crystal, symmetry, system, functional, remark, result, measured
RaIn4Te7, Pc, -, HSE06, -, calculated smallest direct gap 1.79 eV, -
BeGaAlO4, Pnma, -, HSE06, -, calculated smallest direct gap 6.51 eV; calculated Eg^SOC 6.51 eV, -
Fe₂BiLaO₆, R3, -, r2SCAN+U, -, calculated smallest direct gap 2.56 eV, "Fe2BiLaO6 (orthorhombic perovskite, Pnma): band gap 2.17 eV (ceramic, UV-Vis-NIR diffuse reflectance)"
AgKTe, P6₃/mmc, -, HSE06, -, calculated smallest direct gap 1.42 eV, -
Al₄Zn₃BeSb₄Te₄, Pm, -, HSE06, -, calculated smallest direct gap 1.88 eV, -
AgSi₂As₃, Imm2, -, HSE06+D3, -, calculated smallest direct gap 0.15 eV; ρ 5.05 g/cm^3; decomposition energy (negative if stable) 79 meV atom⁻¹, -
NdCs₂IO₆, Fm3̄m, -, HSE06, 4f levels left out, calculated smallest direct gap 3.87 eV, -
ScYTe₂Se₂, P2₁/c, -, HSE06, -, calculated smallest direct gap 1.07 eV, -
ordered ZnSn₀.₅Si₀.₅As₂, I4̄, -, HSE06, -, calculated smallest direct gap 1.37 eV, -
Ce3N4, I-43d, no spin, r2SCAN, -, calculated smallest direct gap 1.37 eV, -
CuSrTeF, P4/nmm, -, HSE06, -, calculated smallest direct gap 2.54 eV, -
InN (indium nitride), -, -, HSE06, -, calculated smallest direct gap 0.71 eV; ρ 6.92 g/cm^3; decomposition energy (negative if stable) 74 meV atom⁻¹, "band gap 0.7 eV (approximate), density 6.81 g/cm³ (298 K)"
Au₃La₃Sb₄, I4̄3d, -, HSE06, -, calculated smallest direct gap 1.05 eV, "smallest direct gap 0.7 eV (polycrystal, optical reflectivity)"
LiFeInWO6, P1, -, r2SCAN+U, -, calculated smallest direct gap 1.76 eV, -
IrBe4Al, F-43m, -, HSE06, -, calculated smallest direct gap 1.42 eV; calculated Eg^SOC 1.05 eV, -
monoclinic yttrium oxytungstate, -, -, HSE06, -, calculated smallest direct gap 4.96 eV; ρ 6.82 g/cm^3; decomposition energy (negative if stable) -25 meV atom⁻¹, Y2WO6 (P21/m): density 6630 kg/m³
Rb3Lu5Ta2O14, Cmcm, -, r2SCANh, -, calculated smallest direct gap 5.18 eV; ρ 6.47 g/cm^3; decomposition energy (negative if stable) 92 meV atom⁻¹, -
SiTe₄, P4̄, -, HSE06, -, calculated smallest direct gap 0.41 eV, -
CsLiGaF5, C2/c, -, HSE06, -, calculated smallest direct gap 8.44 eV, -
ReRu2IrSi6, Pbcn, -, HSE06, -, calculated smallest direct gap 0.80 eV, -
AlTaO₄ (aluminum tantalate), Pbcn, -, HSE06, -, calculated smallest direct gap 5.03 eV; calculated Eg^SOC 4.98 eV, -
CaGeN₂, Pca2₁, -, HSE06, -, calculated smallest direct gap 3.85 eV, -
SiS (silicon monosulfide), Cmc2₁, -, HSE06, -, calculated smallest direct gap 0.90 eV, -
AsP₇, Pm, -, HSE06, -, calculated smallest direct gap 0.79 eV; ρ 2.84 g/cm^3, -